Simulation summary

PET-OMAD-S (machine-learned potential) predicts that Cs2GeSnCl6 (P4/mmm, No. 123) has a Hill shear modulus of 12.69 GPa, a Hill Young's modulus EH of 32.88 GPa, a C11 of 60.31 GPa, a C12 of 9.64 GPa, a C13 of 10.11 GPa and a C33 of 60.24 GPa.
DFT-PBE predicts that LaSi6 (P4/nbm) has an electronic DOS in a window of about ±0.4 eV centered on the Fermi energy of 0.457 states/eV per atom.
DFT-r2SCAN predicts that tin dioxide (P4_2/mnm, No. 136) (constrained to the RuO2 lattice) has a min. optical phonon freq. at Γ (imag. as negative) of -158.9 cm-1.
MACE-MPA-0 (machine-learned potential) gives Cr5Te8 (C2/m, No. 12) ((001) in-plane biaxial strain of +2%, no out-of-plane cell relaxation) (remark: doubtful: it relaxed to a cell whose proportions differ from the given one's by over 8%) a strain energy per atom of 5.882 meV per atom and an average in-plane normal stress (+ tensile, − compressive) of 1.721 GPa.
Measurements on NaH (Fm-3m) find a highest zone-centre phonon of 500.3 cm⁻¹ (powder, zone-centre TO phonon). DFT-r2SCAN gives NaH (Fm-3m) (remark: doubtful; without LO-TO splitting) a highest-frequency Γ mode without LO–TO splitting of 470 cm-1.
DFT-PBEsol predicts that Ga2OTeI2 (Pmm2) (remark: doubtful: it includes the strain energy of another functional's geometry) has a formation energy from the elements of -0.58 eV per atom.
DFT-PBE gives a sheet of BiSb3Te6 a formation energy from the elements of -0.15 eV per atom.
DFT-PBEsol gives orthorhombic lanthanum dititanate (Cmc2_1, No. 36) (biaxially strained by +3% in the (001) plane) a strain energy per atom of 15.56 meV per atom and an average in-plane normal stress (+ tensile, − compressive) of 6.649 GPa.
PBE+D3(BJ) gives In4Se3S (R3m) (at 1 GPa) (remark: doubtful: the gap is so narrow that the bands may be inverted) a hole conductivity effective mass (directional harmonic mean) of 0.086 m₀.
rSCAN predicts that Ga4TeSe2S (Cm) (-2.4% biaxial strain in the (001) plane) has a calculated E_gap of 0.55 eV.
PBE+D3(BJ) predicts that SnGeSSe3 (P3m1, No. 156) has a V/N of 23.2 Å^3/atom.
HSE06@PBE predicts that Pb3F5I (Cmc2_1, No. 36) (+3.6% shear deformation between [010] and [100]) has a calculated direct band gap of 4.299 eV.